Relaxed structures from a DFT study of Ta on Si's site in HfSiO4 (I41/amd)

They can include metastable forms and reference structures, such as a clean host or a free molecule. Learned potentials proposed many of the starting structures, and made any amorphous part.

A periodic cell (Hf16O64Si15Ta, charge +1), relaxed in r2SCAN:
96
Lattice="6.5812 -6.5812 5.9708 6.5812 6.5812 5.9708 -6.5812 -6.5812 5.9708" pbc="T T T"
O -1.214 -1.626 2.649
O 1.214 -1.625 2.648
Si 0 -1.642 3.729
Hf 3.38 1.645 3.785
O 3.298 -2.861 4.15
O 3.309 -0.424 4.151
O 0 -2.856 4.809
O 0 -0.405 4.796
Hf 0 -4.937 5.225
Si 3.294 -1.643 5.225
O -2.082 -4.936 5.639
O 2.081 -4.937 5.64
O -4.533 -4.937 5.655
O 4.533 -4.935 5.656
O 2.085 1.645 5.711
O 4.527 1.645 5.66
O 2.075 -1.639 6.299
O 4.512 -1.629 6.299
Si -3.295 -4.937 6.72
Si 3.295 -4.937 6.721
Hf 0.001 -1.662 6.706
Hf 6.581 -1.557 6.665
Hf 6.581 4.847 6.664
Si 3.312 1.645 6.755
O 6.579 -6.274 6.977
O 6.584 -3.598 6.981
O 0 -6.149 7.116
O 0 -3.725 7.116
O 6.582 0.446 7.137
O 6.582 2.845 7.139
O -3.308 -6.151 7.801
O 3.31 -6.151 7.801
O -3.31 -3.723 7.801
O 3.31 -3.723 7.802
O 3.324 0.426 7.823
O 3.324 2.863 7.824
Hf -3.293 -8.224 8.211
Hf 3.294 -8.225 8.209
Si 0 -4.937 8.19
Ta 6.58 -4.937 8.21
Hf 3.294 -1.649 8.21
Si 6.581 1.645 8.23
O -1.218 -8.194 8.597
O 1.219 -8.193 8.598
O -1.218 -1.681 8.597
O 1.219 -1.681 8.597
O 5.367 -1.665 8.619
O 7.796 -1.663 8.619
O -1.2 -4.937 9.283
O 1.2 -4.937 9.283
O 5.369 1.644 9.305
O 7.793 1.644 9.305
O 5.244 -4.938 9.443
O 7.919 -4.942 9.44
Si 0 -8.206 9.666
Si 0 -1.668 9.666
Si 6.582 -1.651 9.7
Hf 3.306 1.644 9.714
Hf 9.856 1.644 9.716
Hf 3.202 -4.936 9.755
O 3.284 -9.443 10.121
O 3.274 -7.006 10.122
O 3.274 -2.867 10.122
O 9.888 -2.868 10.121
O 3.284 -0.43 10.121
O 9.88 -0.43 10.122
O 0 -9.433 10.709
O 0.001 -0.44 10.708
O 0 -6.991 10.761
O 0 -2.882 10.761
O 6.582 -2.889 10.764
O 6.581 -0.438 10.781
Hf 0 -11.519 11.077
Si 3.288 -8.225 11.196
Hf -0.001 -4.936 11.195
Si 3.289 -1.649 11.196
Si 9.875 -1.649 11.196
Hf 6.581 -4.937 11.314
O 2.055 -4.936 11.63
O 4.496 -4.937 11.684
O 2.07 -8.21 12.27
O 4.506 -8.221 12.27
O 2.07 -1.663 12.27
O 4.507 -1.654 12.27
O 8.657 -1.653 12.27
O 11.094 -1.664 12.269
Si 3.268 -4.937 12.726
Hf 6.582 -1.63 12.676
O 6.582 -6.16 13.117
O 6.582 -3.714 13.117
O 3.256 -6.155 13.794
O 3.256 -3.719 13.795
Hf 3.288 -8.23 14.182
Si 6.581 -4.937 14.181
O 5.358 -4.937 15.245
O 7.804 -4.936 15.245

A periodic cell (Hf16O64Si15Ta, charge -1), relaxed in r2SCAN:
96
Lattice="6.5812 -6.5812 5.9708 6.5812 6.5812 5.9708 -6.5812 -6.5812 5.9708" pbc="T T T"
O -1.208 -1.65 2.622
O 1.223 -1.618 2.677
Si -0.017 -1.626 3.731
Hf 3.283 1.633 3.784
O 3.344 -0.442 4.141
O 3.307 -2.875 4.165
O -0.001 -2.868 4.795
O -0.128 -0.464 4.868
Hf 0 -4.937 5.224
Si 3.293 -1.645 5.224
O 4.469 -5.063 5.584
O -4.472 -4.813 5.585
O -2.067 -4.934 5.654
O 2.065 -4.94 5.654
O 4.521 1.645 5.653
O 2.093 1.682 5.75
O 2.063 -1.628 6.283
O 4.495 -1.596 6.309
Si 3.305 -4.955 6.718
Si -3.306 -4.92 6.718
Hf -0.018 -1.663 6.702
Hf 6.57 -1.657 6.665
Hf 6.594 4.946 6.664
O 6.924 -6.199 6.834
O 6.227 -3.673 6.828
Si 3.33 1.652 6.765
O 0.003 -6.146 7.121
O -0.004 -3.727 7.121
O 6.565 0.43 7.132
O 6.598 2.86 7.133
O -3.316 -6.159 7.772
O 3.288 -6.146 7.827
O -3.289 -3.729 7.827
O 3.316 -3.715 7.772
O 3.33 0.429 7.829
O 3.348 2.874 7.828
Hf -3.293 -8.224 8.211
Hf 3.31 -8.21 8.209
Si 0 -4.937 8.209
Ta 6.578 -4.931 8.218
Hf 3.295 -1.65 8.21
Si 6.581 1.644 8.211
O -1.214 -8.19 8.59
O 1.231 -8.166 8.592
O -1.229 -1.707 8.592
O 1.216 -1.684 8.591
O 5.36 -1.676 8.648
O 7.792 -1.635 8.593
O -1.216 -4.951 9.286
O 1.215 -4.924 9.287
O 7.79 1.638 9.298
O 5.372 1.65 9.299
O 7.848 -5.297 9.586
O 5.314 -4.573 9.59
Si 0.009 -8.187 9.655
Si -0.007 -1.687 9.656
Si 6.601 -1.665 9.701
Hf 9.856 1.625 9.72
Hf 3.306 1.663 9.718
Hf 3.298 -4.925 9.754
O 3.311 -9.416 10.098
O 3.305 -6.995 10.135
O 9.858 -2.88 10.135
O 3.237 -2.85 10.111
O 9.853 -0.458 10.098
O 3.276 -0.418 10.137
O 0.044 -9.424 10.669
O -0.04 -0.451 10.671
O -0.001 -6.996 10.767
O 0.003 -2.879 10.767
O 6.714 -2.827 10.839
O 6.581 -0.424 10.767
Hf -0.002 -11.519 11.106
Si 3.287 -8.224 11.195
Hf -0.001 -4.937 11.196
Si 9.878 -1.651 11.195
Si 3.29 -1.648 11.196
Hf 6.582 -4.937 11.293
O 2.06 -4.937 11.623
O 4.489 -4.978 11.722
O 4.479 -8.25 12.293
O 2.058 -8.24 12.256
O 2.087 -1.694 12.28
O 4.52 -1.666 12.255
O 8.685 -1.623 12.292
O 11.106 -1.635 12.256
Si 3.251 -4.945 12.736
Hf 6.602 -1.629 12.672
O 6.582 -6.168 13.132
O 6.582 -3.705 13.132
O 3.232 -6.167 13.799
O 3.251 -3.722 13.8
Hf 3.273 -8.246 14.182
Si 6.582 -4.937 14.183
O 5.348 -4.936 15.232
O 7.814 -4.939 15.232

A periodic cell (Hf16O64Si15Ta, charge -1, atomic moments summing to 1.4 μB), relaxed in r2SCAN:
96
Lattice="6.5812 -6.5812 5.9708 6.5812 6.5812 5.9708 -6.5812 -6.5812 5.9708" pbc="T T T"
O -1.194 -1.596 2.617
O 1.232 -1.619 2.67
Si -0.002 -1.62 3.726
Hf 3.29 1.631 3.804
O 3.338 -0.44 4.146
O 3.304 -2.872 4.163
O -0.006 -2.867 4.784
O -0.092 -0.464 4.869
Hf 0 -4.937 5.226
Si 3.292 -1.645 5.225
O 4.473 -5.028 5.582
O -4.473 -4.847 5.581
O -2.069 -4.929 5.665
O 2.069 -4.944 5.666
O 4.531 1.643 5.662
O 2.102 1.699 5.778
O 2.065 -1.632 6.286
O 4.497 -1.6 6.304
Hf 6.567 -1.648 6.646
Hf 6.595 4.937 6.646
Si -3.317 -4.935 6.724
Si 3.316 -4.939 6.724
Hf -0.015 -1.664 6.696
O 6.848 -6.213 6.8
O 6.314 -3.661 6.801
Si 3.343 1.66 6.778
O 0 -6.145 7.115
O -0.001 -3.728 7.116
O 6.573 0.429 7.139
O 6.591 2.861 7.14
O -3.317 -6.169 7.78
O 3.342 -6.131 7.833
O -3.343 -3.743 7.833
O 3.317 -3.705 7.78
O 3.339 0.432 7.836
O 3.372 2.883 7.839
Hf -3.29 -8.227 8.211
Hf 3.314 -8.204 8.209
Si 0 -4.937 8.204
Ta 6.581 -4.937 8.212
Hf 3.291 -1.647 8.21
Si 6.581 1.645 8.216
O -1.211 -8.18 8.584
O 1.239 -8.144 8.582
O -1.239 -1.729 8.582
O 1.212 -1.693 8.584
O 5.349 -1.673 8.641
O 7.775 -1.697 8.587
O -1.216 -4.945 9.28
O 1.216 -4.93 9.281
O 5.373 1.646 9.306
O 7.79 1.643 9.305
Si 0.016 -8.175 9.643
O 7.857 -5.207 9.62
O 5.305 -4.665 9.621
Si -0.016 -1.698 9.643
Si 6.584 -1.672 9.696
Hf 9.855 1.628 9.727
Hf 3.308 1.66 9.724
Hf 3.292 -4.922 9.773
O 3.315 -9.416 10.099
O 3.298 -6.996 10.135
O 3.243 -2.851 10.116
O 9.865 -2.878 10.135
O 9.849 -0.457 10.1
O 3.278 -0.421 10.134
O 0.057 -9.417 10.642
O -0.055 -0.457 10.642
O -0.003 -6.988 10.76
O 0.003 -2.886 10.759
O 6.674 -2.828 10.839
O 6.587 -0.425 10.755
Hf -0.001 -11.518 11.1
Si 3.286 -8.223 11.196
Hf -0.001 -4.937 11.195
Si 9.877 -1.651 11.195
Si 3.29 -1.647 11.196
Hf 6.582 -4.936 11.291
O 2.051 -4.935 11.632
O 4.48 -4.993 11.749
O 4.479 -8.252 12.292
O 2.06 -8.233 12.256
O 2.085 -1.692 12.276
O 4.517 -1.661 12.257
O 8.683 -1.621 12.291
O 11.104 -1.641 12.256
Si 3.239 -4.953 12.748
Hf 6.598 -1.628 12.666
O 6.583 -6.173 13.136
O 6.58 -3.7 13.136
O 3.208 -6.176 13.81
O 3.242 -3.726 13.808
Hf 3.268 -8.251 14.183
Si 6.582 -4.937 14.181
O 5.345 -4.935 15.226
O 7.818 -4.939 15.226

A periodic cell (Hf16O64Si15Ta, charge -3), relaxed in r2SCAN with forces of up to 0.24 eV/Å left:
96
Lattice="6.5812 -6.5812 5.9708 6.5812 6.5812 5.9708 -6.5812 -6.5812 5.9708" pbc="T T T"
O 1.205 -1.601 2.641
O -1.224 -1.569 2.67
Si 0.006 -1.632 3.735
Hf 3.135 1.641 3.726
O 3.272 -2.833 4.138
O 3.32 -0.424 4.132
O 0.015 -2.888 4.776
O 0.067 -0.497 4.888
Hf 0.104 -4.948 5.242
Si 3.29 -1.628 5.214
O 4.527 -4.866 5.507
O -4.478 -4.959 5.598
O -2.055 -4.954 5.642
O 2.165 -4.994 5.6
O 2.147 1.613 5.694
O 4.575 1.642 5.673
O 4.511 -1.676 6.288
O 2.08 -1.577 6.28
Hf 6.604 -1.575 6.636
Si -3.292 -4.941 6.703
Hf 0.03 -1.656 6.707
Si 3.367 1.615 6.749
Hf 6.581 5.014 6.681
Si 3.502 -4.941 6.835
O 6.702 -3.553 6.916
O 6.525 -6.163 6.955
O -0.013 -6.158 7.122
O -0.043 -3.733 7.103
O 6.621 0.467 7.127
O 6.6 2.9 7.147
O 2.96 -6.279 7.707
O 2.739 -3.678 7.659
O -3.328 -6.162 7.769
O -3.342 -3.707 7.757
O 3.361 0.393 7.819
O 3.333 2.839 7.821
Hf -3.315 -8.229 8.203
Hf 3.26 -8.227 8.206
Si -0.077 -4.937 8.203
Ta 5.96 -4.715 8.207
Hf 3.305 -1.751 8.187
Si 6.594 1.68 8.212
O -1.237 -8.199 8.582
O 1.195 -8.205 8.59
O -1.215 -1.672 8.59
O 1.224 -1.671 8.609
O 5.41 -1.677 8.603
O 7.83 -1.621 8.624
O -1.304 -4.925 9.253
O 1.097 -4.94 9.323
O 5.381 1.642 9.285
O 7.788 1.64 9.309
O 7.741 -4.999 9.421
Hf 3.226 -4.914 9.461
Si -0.02 -8.193 9.65
Si 0.003 -1.662 9.662
Si 6.614 -1.654 9.693
Hf 3.328 1.618 9.71
Hf 9.861 1.646 9.737
O 5.176 -5.225 9.871
O 3.301 -9.453 10.127
O 3.228 -7.022 10.067
O 3.291 -2.884 10.091
O 9.88 -2.872 10.097
O 3.317 -0.456 10.114
O 9.912 -0.455 10.111
O -0.004 -9.419 10.675
O 0.006 -0.428 10.691
O -0.026 -6.988 10.751
O -0.011 -2.852 10.767
O 6.568 -2.862 10.777
O 6.592 -0.437 10.773
Hf 0.033 -11.514 11.13
Si 3.297 -8.201 11.165
Hf 0.025 -4.901 11.187
Si 3.295 -1.677 11.177
Si 9.873 -1.669 11.185
Hf 6.623 -4.971 11.278
O 2.154 -4.921 11.595
O 4.742 -4.835 12.135
O 2.084 -8.182 12.245
O 4.513 -8.191 12.25
O 2.073 -1.651 12.245
O 8.636 -1.728 12.225
O 4.503 -1.688 12.263
O 11.075 -1.652 12.275
Si 3.302 -4.912 12.748
Hf 6.588 -1.66 12.666
O 6.77 -3.683 13.15
O 6.719 -6.193 13.158
O 3.197 -6.157 13.81
O 3.137 -3.696 13.833
Hf 3.293 -8.214 14.168
Si 6.626 -4.932 14.167
O 5.379 -4.923 15.194
O 7.832 -4.947 15.265

A periodic cell (Hf16O64Si15Ta, charge -3, atomic moments summing to 1.5 μB), relaxed in r2SCAN with forces of up to 0.23 eV/Å left:
96
Lattice="6.5812 -6.5812 5.9708 6.5812 6.5812 5.9708 -6.5812 -6.5812 5.9708" pbc="T T T"
O 1.21 -1.634 2.644
O -1.222 -1.548 2.653
Si 0.003 -1.625 3.726
Hf 3.136 1.646 3.725
O 3.291 -2.83 4.134
O 3.308 -0.421 4.128
O -0.002 -2.867 4.782
O 0.023 -0.458 4.85
Hf 0.124 -4.937 5.245
Si 3.288 -1.625 5.212
O 4.52 -4.943 5.435
O -4.474 -4.939 5.598
O -2.05 -4.937 5.644
O 2.17 -4.935 5.616
O 2.164 1.639 5.691
O 4.587 1.647 5.679
O 4.499 -1.651 6.294
O 2.063 -1.573 6.266
Si -3.289 -4.936 6.703
Hf 6.594 -1.654 6.653
Hf 0.011 -1.64 6.696
Si 3.375 1.644 6.749
Hf 6.593 4.946 6.654
Si 3.595 -4.933 6.839
O 6.626 -6.251 6.94
O 6.639 -3.616 6.935
O -0.017 -6.152 7.113
O -0.017 -3.72 7.114
O 6.608 0.429 7.138
O 6.612 2.863 7.137
O 2.919 -6.246 7.693
O 2.91 -3.625 7.694
O -3.332 -6.165 7.761
O -3.33 -3.704 7.758
O 3.347 0.423 7.819
O 3.342 2.866 7.818
Hf -3.313 -8.233 8.202
Hf 3.258 -8.2 8.19
Si -0.082 -4.936 8.198
Ta 5.925 -4.93 8.187
Hf 3.26 -1.674 8.191
Si 6.587 1.646 8.212
O -1.232 -8.204 8.581
O 1.203 -8.194 8.598
O -1.232 -1.67 8.581
O 1.204 -1.672 8.6
O 5.361 -1.748 8.621
O 7.793 -1.654 8.616
O -1.304 -4.936 9.248
O 1.089 -4.937 9.321
O 5.369 1.648 9.278
O 7.775 1.641 9.315
O 7.765 -4.932 9.429
Hf 3.19 -4.937 9.472
Si -0.017 -8.199 9.653
Si -0.018 -1.671 9.654
Si 6.584 -1.666 9.696
Hf 3.324 1.644 9.72
Hf 9.85 1.645 9.73
O 5.139 -4.961 9.951
O 3.303 -9.432 10.119
O 3.258 -7.005 10.067
O 3.266 -2.872 10.071
O 9.889 -2.871 10.1
O 9.87 -0.461 10.101
O 3.307 -0.443 10.117
O 0.002 -9.429 10.678
O -0.003 -0.442 10.68
O -0.02 -6.999 10.754
O -0.018 -2.872 10.753
O 6.595 -2.837 10.818
O 6.575 -0.426 10.752
Hf 0.028 -11.516 11.129
Si 3.295 -8.192 11.167
Hf 0.025 -4.935 11.192
Si 3.296 -1.681 11.168
Si 9.869 -1.664 11.181
Hf 6.638 -4.936 11.296
O 2.186 -4.938 11.586
O 2.079 -8.191 12.24
O 4.793 -4.908 12.244
O 2.076 -1.676 12.238
O 8.643 -1.715 12.234
O 4.507 -8.178 12.251
O 4.504 -1.692 12.256
O 11.079 -1.639 12.265
Hf 6.591 -1.652 12.665
Si 3.315 -4.93 12.76
O 6.778 -6.196 13.157
O 6.798 -3.673 13.159
O 3.153 -6.168 13.82
O 3.134 -3.7 13.826
Hf 3.269 -8.218 14.172
Si 6.631 -4.934 14.163
O 5.379 -4.928 15.174
O 7.833 -4.941 15.272

A periodic cell (Hf16O64Si15Ta, charge -2, atomic moments summing to 0.8 μB), relaxed in r2SCAN with forces of up to 0.12 eV/Å left:
96
Lattice="6.5812 -6.5812 5.9708 6.5812 6.5812 5.9708 -6.5812 -6.5812 5.9708" pbc="T T T"
O 1.206 -1.625 2.637
O -1.219 -1.54 2.645
Si 0 -1.624 3.725
Hf 3.157 1.646 3.731
O 3.297 -2.837 4.146
O 3.299 -0.421 4.129
O -0.001 -2.868 4.779
O 0.016 -0.456 4.852
Hf 0.099 -4.937 5.242
Si 3.287 -1.623 5.216
O 4.561 -4.932 5.548
O -4.463 -4.935 5.583
O -2.046 -4.936 5.647
O 2.18 -4.937 5.623
O 2.141 1.643 5.696
O 4.565 1.647 5.66
O 2.065 -1.573 6.275
O 4.501 -1.646 6.296
Si -3.288 -4.936 6.703
Hf 0.006 -1.646 6.696
Hf 6.589 -1.628 6.651
Si 3.363 1.646 6.744
Hf 6.588 4.921 6.65
Si 3.494 -4.935 6.83
O 6.656 -6.24 6.904
O 6.656 -3.628 6.91
O -0.01 -6.15 7.111
O -0.008 -3.724 7.11
O 6.605 0.432 7.141
O 6.604 2.862 7.143
O 2.92 -6.241 7.717
O 2.92 -3.628 7.714
O -3.346 -6.161 7.765
O -3.345 -3.711 7.766
O 3.349 0.428 7.819
O 3.347 2.864 7.819
Hf -3.312 -8.234 8.202
Hf 3.26 -8.212 8.196
Si -0.071 -4.936 8.198
Ta 6.083 -4.937 8.162
Hf 3.261 -1.659 8.195
Si 6.599 1.646 8.22
O -1.235 -8.193 8.583
O 1.202 -8.199 8.6
O -1.234 -1.685 8.58
O 1.204 -1.672 8.601
O 5.363 -1.744 8.613
O 7.789 -1.662 8.61
O -1.299 -4.936 9.247
O 1.106 -4.935 9.319
O 5.383 1.645 9.29
O 7.792 1.641 9.321
O 7.737 -4.937 9.445
Hf 3.214 -4.936 9.488
Si -0.02 -8.196 9.653
Si -0.021 -1.676 9.652
Si 6.581 -1.666 9.696
Hf 3.337 1.645 9.716
Hf 9.867 1.646 9.748
O 5.19 -4.959 9.855
O 3.304 -9.424 10.113
O 3.273 -6.99 10.078
O 3.283 -2.883 10.077
O 9.88 -2.869 10.1
O 9.882 -0.451 10.116
O 3.305 -0.448 10.113
O -0.005 -9.427 10.679
O -0.011 -0.445 10.676
O -0.024 -6.998 10.758
O -0.024 -2.873 10.759
O 6.588 -2.84 10.816
O 6.579 -0.425 10.753
Hf 0.056 -11.517 11.096
Si 3.294 -8.189 11.17
Hf 0.02 -4.936 11.188
Si 3.296 -1.684 11.17
Si 9.868 -1.665 11.186
Hf 6.616 -4.937 11.312
O 2.146 -4.935 11.596
O 4.726 -4.917 12.133
O 2.072 -8.187 12.238
O 2.071 -1.687 12.234
O 8.644 -1.715 12.242
O 4.501 -8.19 12.257
O 4.5 -1.681 12.261
O 11.08 -1.642 12.269
Hf 6.586 -1.646 12.666
Si 3.29 -4.932 12.758
O 6.73 -6.192 13.158
O 6.742 -3.68 13.158
O 3.165 -6.165 13.828
O 3.154 -3.706 13.834
Hf 3.271 -8.218 14.172
Si 6.623 -4.935 14.169
O 5.38 -4.931 15.202
O 7.838 -4.939 15.256

A periodic cell (Hf16O64Si15Ta, atomic moments summing to 0.7 μB), relaxed in r2SCAN:
96
Lattice="6.5812 -6.5812 5.9708 6.5812 6.5812 5.9708 -6.5812 -6.5812 5.9708" pbc="T T T"
O -1.2 -1.611 2.626
O 1.226 -1.628 2.665
Si -0.003 -1.64 3.728
Hf 3.332 1.63 3.792
O 3.332 -0.441 4.143
O 3.304 -2.875 4.159
O -0.006 -2.868 4.796
O -0.066 -0.442 4.832
Hf 0 -4.94 5.224
Si 3.292 -1.649 5.223
O 4.499 -5.005 5.614
O -4.499 -4.876 5.614
O -2.073 -4.934 5.649
O 2.072 -4.947 5.65
O 4.527 1.64 5.658
O 2.09 1.661 5.742
O 2.066 -1.637 6.287
O 4.5 -1.61 6.303
Si -3.301 -4.938 6.718
Si 3.301 -4.944 6.718
Hf -0.011 -1.665 6.699
Hf 6.57 -1.609 6.654
Hf 6.592 4.892 6.655
Si 3.326 1.648 6.764
O 6.782 -6.246 6.883
O 6.38 -3.634 6.883
O 0.002 -6.151 7.115
O -0.002 -3.729 7.115
O 6.576 0.432 7.136
O 6.588 2.85 7.137
O -3.312 -6.166 7.781
O 3.331 -6.141 7.82
O -3.33 -3.741 7.82
O 3.313 -3.715 7.781
O 3.329 0.427 7.83
O 3.348 2.871 7.826
Hf -3.291 -8.23 8.209
Hf 3.307 -8.215 8.207
Si 0 -4.94 8.197
Ta 6.581 -4.94 8.208
Hf 3.291 -1.651 8.208
Si 6.582 1.641 8.22
O -1.213 -8.192 8.585
O 1.231 -8.173 8.591
O -1.23 -1.706 8.591
O 1.214 -1.69 8.585
O 5.356 -1.672 8.636
O 7.781 -1.689 8.596
O -1.209 -4.946 9.28
O 1.21 -4.935 9.28
O 5.371 1.642 9.302
O 7.792 1.639 9.302
O 7.887 -5.145 9.533
O 5.277 -4.736 9.535
Si 0.007 -8.196 9.653
Si -0.006 -1.685 9.653
Si 6.585 -1.66 9.698
Hf 9.857 1.629 9.719
Hf 3.306 1.652 9.718
Hf 3.251 -4.929 9.761
O 3.304 -9.429 10.104
O 3.293 -7.001 10.13
O 3.251 -2.858 10.114
O 9.87 -2.88 10.129
O 9.859 -0.452 10.104
O 3.278 -0.425 10.13
O 0.02 -9.432 10.673
O -0.017 -0.448 10.673
O -0.001 -6.995 10.759
O 0.002 -2.885 10.759
O 6.648 -2.858 10.802
O 6.588 -0.431 10.767
Hf -0.001 -11.522 11.092
Si 3.287 -8.227 11.194
Hf 0 -4.94 11.193
Si 3.29 -1.65 11.194
Si 9.877 -1.654 11.193
Hf 6.582 -4.941 11.295
O 2.056 -4.938 11.628
O 4.492 -4.961 11.714
O 2.061 -8.232 12.258
O 4.489 -8.244 12.284
O 2.082 -1.689 12.274
O 4.516 -1.663 12.257
O 8.675 -1.636 12.283
O 11.102 -1.649 12.257
Si 3.255 -4.947 12.735
Hf 6.594 -1.634 12.669
O 6.581 -6.169 13.123
O 6.583 -3.711 13.123
O 3.232 -6.171 13.797
O 3.251 -3.727 13.802
Hf 3.276 -8.247 14.18
Si 6.582 -4.94 14.178
O 5.353 -4.942 15.234
O 7.81 -4.938 15.235

A periodic cell (Hf16O64Si15Ta, charge -5), relaxed in r2SCAN with forces of up to 0.38 eV/Å left:
96
Lattice="6.5812 -6.5812 5.9708 6.5812 6.5812 5.9708 -6.5812 -6.5812 5.9708" pbc="T T T"
O -1.216 -1.591 2.653
O 1.212 -1.586 2.688
Hf 3.429 1.623 3.584
Si -0.019 -1.631 3.744
O 1.387 1.288 3.777
O 3.344 -0.477 4.108
O 3.264 -2.903 4.167
O -0.02 -2.885 4.78
O -0.124 -0.497 4.892
Hf -0.102 -4.933 5.237
Si 3.246 -1.657 5.197
O -4.518 -5.073 5.445
O 4.473 -4.987 5.592
O -2.17 -4.873 5.601
O 2.03 -4.931 5.669
O 4.493 1.646 5.68
O 1.91 1.738 6.024
O 2.029 -1.612 6.281
O 4.456 -1.584 6.274
Hf 6.52 -1.601 6.591
Si 3.291 -4.928 6.692
Hf -0.079 -1.662 6.736
Hf 6.593 5.147 6.733
O 6.344 -3.566 6.81
Si 3.292 1.677 6.771
Si -3.533 -4.726 6.857
O -0.026 -6.134 7.094
O 6.775 -6.046 7.052
O 0.112 -3.719 7.126
O 6.574 0.458 7.162
O 6.584 2.924 7.156
O -3.187 -6.252 7.68
O 3.346 -3.685 7.74
O 3.344 -6.141 7.773
O 3.346 0.431 7.829
O 3.409 2.899 7.846
O -2.35 -3.957 7.898
Hf -3.293 -8.186 8.189
Hf 3.303 -8.211 8.201
Si 0.076 -4.938 8.217
Ta 7.537 -4.28 8.195
Hf 3.263 -1.63 8.195
Si 6.569 1.7 8.213
O -1.214 -8.166 8.567
O 1.219 -8.107 8.571
O 7.703 -1.963 8.596
O -1.232 -1.684 8.584
O 1.205 -1.626 8.624
O 5.308 -1.603 8.617
O 1.343 -4.917 9.231
O 5.36 1.649 9.297
O 7.762 1.671 9.309
O -1.011 -5.124 9.415
O 5.448 -4.848 9.405
Si -0.002 -8.165 9.632
Hf 3.495 -4.926 9.692
Si -0.046 -1.667 9.672
Si 6.507 -1.713 9.69
Hf 3.275 1.645 9.749
Hf 9.835 1.568 9.69
O 3.189 -9.4 10.083
O 3.335 -6.998 10.094
O 3.277 -2.868 10.101
O 3.291 -0.464 10.089
O 9.935 -2.901 10.177
O 9.776 -0.394 10.223
O 0.017 -9.432 10.592
O -0.062 -0.441 10.731
O 6.592 -0.449 10.721
O -0.013 -7.004 10.773
O -0.007 -2.872 10.751
O 6.571 -2.853 10.839
Hf -0.009 -11.514 11.171
Si 3.235 -8.204 11.178
Hf 6.554 -4.983 11.21
Hf 0.033 -4.9 11.218
Si 3.277 -1.657 11.181
Si 9.881 -1.647 11.192
O 2.051 -4.939 11.633
O 4.464 -4.98 11.678
O 4.456 -8.325 12.23
O 1.985 -8.056 12.185
O 2.059 -1.669 12.248
O 4.515 -1.689 12.218
O 8.665 -1.698 12.288
O 11.099 -1.606 12.283
Si 3.238 -4.981 12.743
Hf 6.573 -1.643 12.662
O 6.469 -6.178 13.129
O 6.448 -3.668 13.158
O 3.21 -6.172 13.826
O 3.261 -3.709 13.763
Hf 3.168 -8.804 14.045
Si 6.53 -4.931 14.162
O 7.788 -4.938 15.162
O 5.333 -4.957 15.257

A periodic cell (Hf16O64Si15Ta, charge -5, atomic moments summing to 1.5 μB), relaxed in r2SCAN with forces of up to 0.32 eV/Å left:
96
Lattice="6.5812 -6.5812 5.9708 6.5812 6.5812 5.9708 -6.5812 -6.5812 5.9708" pbc="T T T"
O 1.209 -1.663 2.689
O -1.221 -1.603 2.651
O 1.334 0.863 3.629
Si -0.025 -1.631 3.749
Hf 3.31 1.607 3.697
O 3.417 -0.509 4.118
O 3.268 -2.921 4.166
O -0.02 -2.887 4.79
O -0.233 -0.522 4.911
Hf -0.078 -4.914 5.25
Si 3.254 -1.683 5.201
O -4.51 -5.047 5.489
O 4.467 -4.99 5.587
O -2.166 -4.86 5.622
O 2.024 -4.928 5.682
O 4.579 1.639 5.733
O 2.097 1.776 5.725
O 2.021 -1.617 6.264
O 4.447 -1.6 6.295
Hf 6.513 -1.61 6.608
Si 3.29 -4.922 6.696
Hf -0.093 -1.647 6.738
Si 3.326 1.693 6.744
Hf 6.586 5.122 6.733
O 6.351 -3.573 6.813
Si -3.459 -4.726 6.85
O -0.045 -6.126 7.106
O 6.735 -6.074 7.053
O 0.083 -3.714 7.145
O 6.599 2.915 7.149
O 6.617 0.448 7.176
O -3.285 -6.205 7.712
O 3.335 -3.679 7.747
O 3.337 -6.126 7.792
O 3.275 0.45 7.799
O 3.345 2.908 7.824
O -2.366 -3.968 7.968
Hf -3.305 -8.175 8.193
Hf 3.297 -8.195 8.205
Si 0.026 -4.936 8.239
Hf 3.246 -1.621 8.188
Si 6.578 1.698 8.214
Ta 7.433 -4.333 8.29
O -1.213 -8.173 8.559
O 1.222 -8.093 8.584
O 7.667 -1.969 8.601
O -1.241 -1.649 8.583
O 1.202 -1.638 8.63
O 5.289 -1.569 8.623
O 1.315 -4.911 9.243
O 5.447 -4.814 9.35
O 5.35 1.659 9.284
O 7.77 1.687 9.313
O -1.051 -5.15 9.441
Si -0.005 -8.166 9.637
Hf 3.47 -4.911 9.7
Si -0.053 -1.66 9.674
Si 6.485 -1.665 9.701
Hf 9.85 1.573 9.666
Hf 3.264 1.656 9.752
O 3.205 -9.396 10.082
O 3.328 -6.991 10.12
O 3.283 -2.849 10.104
O 3.28 -0.443 10.086
O 10.014 -2.871 10.199
O 9.762 -0.384 10.201
O -0.003 -9.436 10.593
O -0.057 -0.436 10.732
O 6.6 -0.403 10.718
O 0.004 -7.014 10.787
O -0.015 -2.866 10.753
O 6.483 -2.799 10.854
Hf 6.63 -4.979 11.066
Hf -0.008 -11.512 11.189
Si 3.236 -8.209 11.193
Hf 0.052 -4.905 11.211
Si 3.271 -1.635 11.183
Si 9.885 -1.618 11.196
O 4.515 -4.957 11.649
O 2.095 -4.925 11.609
O 1.984 -8.136 12.208
O 2.052 -1.655 12.246
O 4.495 -1.628 12.24
O 4.434 -8.366 12.265
O 8.66 -1.669 12.281
O 11.089 -1.574 12.299
Si 3.29 -4.957 12.717
Hf 6.569 -1.637 12.667
O 6.597 -6.165 13.111
O 6.569 -3.663 13.145
O 3.29 -3.687 13.743
O 3.234 -6.147 13.8
Hf 3.159 -8.845 14.092
Si 6.568 -4.926 14.151
O 5.348 -4.955 15.225
O 7.798 -4.931 15.197
